{"compound": "molybdenum cobalt nickel silicide Mo2CoNiSi2", "space_group": "R-3m", "system": "uniaxial [11-20] strain of -1.5%", "method": "PET-OMat-S (machine-learned potential)", "volume [Å³/atom]": 15}
{"compound": "TaNbN2", "space_group": "P-6m2", "method": "GGA-PBEsol", "volume [Å³/atom]": 10}
{"compound": "Y2O3", "space_group": "P-421c", "system": "+1.6% biaxial strain in the (110) plane", "method": "r²SCAN", "volume [Å³/atom]": 18, "experiment": "unstrained Y2O3 (Ia-3): volume 14.91 Å³/atom (diffraction)"}
{"compound": "barium lanthanum niobium oxide Ba2LaNbO6", "space_group": "C2/m", "method": "GGA-PBE", "volume [Å³/atom]": 17, "experiment": "volume 16.10 Å³/atom (diffraction)"}
{"compound": "WSSe", "space_group": "P-6m2", "system": "(0001)-plane biaxial strain: +2%", "method": "PBE+D3(BJ)", "volume [Å³/atom]": 19}
{"compound": "In2ScAlO6", "space_group": "P-6m2", "method": "GGA-PBEsol", "volume [Å³/atom]": 12}
{"compound": "Sn2CSe6", "space_group": "C222", "method": "DFT-LDA", "remark": "doubtful: it relaxed to a cell whose proportions differ from the given one's by over 8%", "volume [Å³/atom]": 32}
{"compound": "platinum nickel germanide PtNiGe2", "space_group": "P2_1/m", "method": "SCAN", "volume [Å³/atom]": 15}
{"compound": "niobium molybdenum oxide Nb2MoO6", "space_group": "P4_2/mnm", "system": "uniaxial [001] strain of -1.5%", "method": "GGA-PBEsol", "volume [Å³/atom]": 11}
{"compound": "cubic perovskite CsHgF3", "method": "PET-MAD-S 1.6 (machine-learned potential)", "volume [Å³/atom]": 19, "experiment": "volume 19.09 Å³/atom (diffraction)"}
{"compound": "intermetallic Li2PtGa", "space_group": "F-43m", "system": "(110)-plane biaxial strain: +1.5%", "method": "GGA-PBEsol", "volume [Å³/atom]": 14, "experiment": "unstrained Li2PtGa (F-43m): volume 13.97 Å³/atom (diffraction)"}
{"compound": "gallium aluminum nitride GaAl2N3", "space_group": "P6_3mc", "method": "PET-OMat-S (machine-learned potential)", "volume [Å³/atom]": 11}